Simulation summary

Task: estimate the PET-MAD-S 1.6 (machine-learned potential) result for monoclinic Y2Ag2Ga3 in C2/m, no. 12.
Answer: bulk modulus 79 GPa

Task: estimate the HISS result for tetragonal LaRhAsF in P4/nmm, no. 129.
Answer: calculated E_g 0.00 eV

Q: What does HISS give for substitutional Al on the Si site in monoclinic Na2In2SiS6 in Cc, no. 9 (1 in 4)?
A: The calculated gap between the highest occupied and lowest unoccupied levels is 2.104 eV, the total spin magnetic moment of the cell is 1 μ_B and the largest atomic spin magnetic moment is 0.364 μ_B.

Task: estimate the PET-OMat-S (machine-learned potential) result for MoAlCu4 in C2.
Answer: bulk modulus 145 GPa

Task: estimate the r²SCAN+SOC result for substitutional W on the Y site in AlB2-type yttrium diboride (1 in 18) (remark: doubtful: it includes the strain energy of another functional's geometry).
Answer: substitutional energy 0.82 eV

Q: What does DFT-r2SCAN give for tetragonal IrCoAl2 in P4/mmm, no. 123 (remark: doubtful)?
A: The formation energy from the elements is -0.83 eV/atom.

Task: estimate the r²SCAN+SOC result for tetragonal VPd2Au2 in I4/mmm, no. 139.
Answer: volume 15.5 Å³ per atom

Task: estimate the DFT-r2SCAN result for hexagonal BaNi3 in P63/mmc, no. 194.
Answer: volume 19.2 Å³ per atom

Q: What does DFT (LDA) give for the tetragonal NaAlSi(100) surface in P4/nmm, no. 129 (12.3 Å film) (remark: doubtful: it includes the strain energy of another functional's geometry)?
A: The surface formation energy is 0.72 J/m2.

Task: estimate the DFT-PBEsol result for a (100) film of BaZrN2 (about 10 Å thick).
Answer: valence band maximum below the vacuum level 2.72 eV

Q: What does MS1 give for substitutional Ag on the Pd site (5-fold site) in orthorhombic LaPd2SbP in Cmme, no. 67 (1 in 12)?
A: The electronic DOS in a window of about ±0.4 eV centered on the Fermi energy is 0.376 states/eV per atom.

Task: estimate the DD-RSH-CAM+SOC result for Co substituting for Al in AgAlO2 in P63/mmc (1 in 8).
Answer: calculated largest energy gap near the Fermi level 3.646 eV and calculated gap between the highest occupied and lowest unoccupied levels 3.646 eV
When undoped AgAlO2 (Pna21) is measured, the band gap is 2.95 eV (powder).

Task: estimate the N12 result for the monoclinic LiSbS(010) surface in P21/m, no. 11 (6.5 Å film) (remark: doubtful: the cells may differ in a second way, such as a distortion that only some of them made, so their differences needn't come from the stated change).
Answer: surface formation energy 0.44 J/m2

Q: What does PBEsol+DMFT give for the tetragonal Mn3Au4(110) surface in I4/mmm, no. 139 (7.0 Å film) (remark: not the ground state)?
A: The largest long-lived d-shell local moment in the paramagnetic state is 3.974 μ_B and the highest instantaneous on-site magnetic moment of the d electrons is 4.044 μ_B.

Task: estimate the DFT-PBEsol result for the (110) surface of Pd8SnSb2 in C2/m (7.8 Å film).
Answer: work function Φ 4.62 eV

Task: estimate the DFT-r2SCAN result for substitutional Sn on the P site (next to 4 In) in tetragonal In2Al3P5 in I-4m2, no. 119 (1 in 25).
Answer: a-axis lattice constant 3.994 Å, c 28.58 Å, average nearest-neighbor distance at the 4-coordinate dopant site 2.711 Å and ΔV_atom/V_atom 1.345 %

Q: What does DFT-r2SCAN give for a neutral Si-on-Ni antisite in MnP-type NiSi in Pnma (32-atom cell)?
A: The average nearest-neighbor outward relaxation at the defect site is 0.047 Å and the largest atomic shift in the host crystal is 0.147 Å.

Task: estimate the DFT-HSE06 result for the hexagonal SrHgPb(11-20) surface in P63mc, no. 186 (7.5 Å film).
Answer: calculated direct gap E_g,dir 0.401 eV

Q: What does DFT-PBEsol give for a neutral missing P atom in tetragonal EuFe2P2 in I4/mmm, no. 139 (25-atom cell, from the pure elements)?
A: The formation energy E_f is 4.92 eV.

Q: What does DFT-r2SCAN give for the (001) surface of InGaTe3 in P21/c (11.0 Å film)?
A: The calculated E_g is 1.10 eV.

Q: What does DFT-HSE06 give for the tetragonal V4WIr5(110) surface in P4/mmm, no. 123 (5.8 Å film)?
A: The electronic DOS in a window of about ±0.2 eV centered on the Fermi energy is 0.802 states/eV per atom.

Task: estimate the DFT-PBEsol result for orthorhombic Y2CuO4 in Cmce, no. 64.
Answer: electronic DOS in a window of about ±0.4 eV centered on the Fermi energy 0.149 states/eV per atom

Task: estimate the DFT-PBEsol result for a neutral missing Al atom in cubic NaTl2AlF6 in Fm-3m, no. 225 (40-atom cell) (remark: doubtful: the result may have an error that comes from the set-up or the analysis).
Answer: largest atomic spin magnetic moment 0.221 μ_B

Q: What does DFT-r2SCAN give for trigonal Ba2BO3Br in P-3m1, no. 164?
A: The a-axis lattice constant is 5.529 Å and the c is 11.06 Å.
In the lab, it shows a = 5.516, c = 11.019 Å.